formula; symmetry; system; measured; functional; result
InAl4As5; I-4; (120) surface; -; r²SCAN+rVV10; surface energy 0.92 J/m2
potassium osmium chloride (KOsCl6); R-3, rhombohedral; -; -; r²SCAN+rVV10; net moment 0.00 μB/atom
TiNiPt2; P4/mmm; -; -; r2SCAN; energy of formation -0.82 eV/atom
KCuO2 (potassium cuprate(III)); Pmmm, orthorhombic; -; KCuO2 (Cmcm): volume = 17.39 Å³/atom (diffraction); r²SCAN+U; volume 14.0 Å³/atom
PbSn2GeTe4; Pm; -; -; AMSET without the carriers' screening of phonons (r²SCAN's bands fitted to HSE06's, with spin-orbit coupling); mobility with 10¹⁹ holes per cm³ at 600 K by AMSET 75 cm²/(V s)
AlSiCN; P3m1, trigonal; temperature: 300; -; Boltzmann equation in the hybrid HSE06; "mean lattice thermal conductivity at 300 K by the Boltzmann equation in HSE06 308.05 W/(m K); lattice thermal conductivity in its worst direction at 300 K by the Boltzmann equation in HSE06 243.22 W/(m K); ratio of the best direction's lattice thermal conductivity to the worst's at 300 K by the Boltzmann equation in HSE06 1.40; mean width of the phonons, as a share of their frequency, at 300 K by the Boltzmann equation in HSE06 0.18 %; share of the lattice thermal conductivity that is tunnelling between modes at 300 K by the Boltzmann equation in HSE06 0.02 %"
Zn2GeP2Se; I-4m2, tetragonal; -; -; r2SCAN; "shear modulus 44 GPa; Young's modulus 110 GPa"
scheelite-type yttrium arsenate; -; -; YAsO4 (I41/amd): volume = 12.40 Å³/atom (diffraction); r²SCAN, at 300 K with vibrations; volume at 300 K with vibrations by r2SCAN 11.79 Å³ per atom
SnSb4As3; R3m, rhombohedral; (20-25)-oriented surface; -; r2SCAN; surface energy 0.28 J/m2
lead thorium oxide (PbTh7O16); Fm-3m, cubic; (110)-oriented surface; -; r2SCAN; surface energy 1.31 J/m2
ScAlTeO6; P-31c; (10-12) surface; -; r2SCAN; surface energy 1.32 J/m2
TmOI; P4/nmm; -; volume = 23.08 Å³/atom (diffraction); r²SCAN+D4; volume 23.0 Å³/atom
vanadium molybdenum oxide (V2Mo2O11); P-1, triclinic; (010)-oriented surface; -; r²SCAN+U; ionization energy 8.25 eV
BeSiAs2; P-4m2, tetragonal; -; -; DD-RSH-CAM with spin-orbit coupling; computed excess of the least direct gap over the band gap by DD-RSH-CAM 0.31 eV
BiDy3Cs4Se2S6; R-3m, rhombohedral; -; -; r2SCAN; "density 5.39 g/cm³; energy above competing phases 37 meV/atom"
Ti2TaRe3 intermetallic; Cmmm, orthorhombic; -; -; r2SCAN; net moment 0.00 μB/atom
SrIn2N2; R-3m; -; -; r2SCAN; volume 17.6 Å³/atom
erbium silicide (Er3Si5); P-62m, hexagonal; -; -; r²SCAN+rVV10, from the Fermi surface; mean plasma frequency 3.49 eV
chalcopyrite AgGaSe2; I-42d; -; -; r²SCAN+rVV10; "shear modulus 15 GPa; Young's modulus 41 GPa"
Ti3Mo intermetallic; Immm, orthorhombic; -; -; r2SCAN; "root-mean-square Fermi velocity 3.07 10⁵ m/s; plasma frequency along a 4.40 eV; plasma frequency along b 4.95 eV; plasma frequency along c 3.36 eV"
rubidium holmium oxide (Rb5HoO4); Pmmn, orthorhombic; -; -; r²SCAN+rVV10; energy of formation -1.87 eV/atom
Al2C3N6; R-3c, rhombohedral; -; -; Boltzmann equation in r²SCAN; "share of the lattice thermal conductivity that is tunnelling between modes in r2SCAN at 300 K 5.00 %; ratio of the best direction's lattice thermal conductivity to the worst's at 300 K by the Boltzmann equation in r2SCAN 1.50; lattice thermal conductivity in its worst direction at 300 K by the Boltzmann equation in r2SCAN 12.59 W/(m K); mean width of the phonons, as a share of their frequency, in r2SCAN at 300 K 1.1 %; mean lattice thermal conductivity at 300 K by the Boltzmann equation in r2SCAN 14.68 W/(m K)"
MoO3 (molybdenum(VI) oxide); C2/m, monoclinic; gap: G0W0; -; the Bethe-Salpeter equation (on r²SCAN's bands, from G0W0's gap); computed photon energy of the first bright exciton (counted from G0W0's gap) 4.35 eV
AlLaTeO6; P-6c2, hexagonal; -; -; r²SCAN, at 300 K with vibrations; volume at 300 K with vibrations by r2SCAN 13.04 Å³ per atom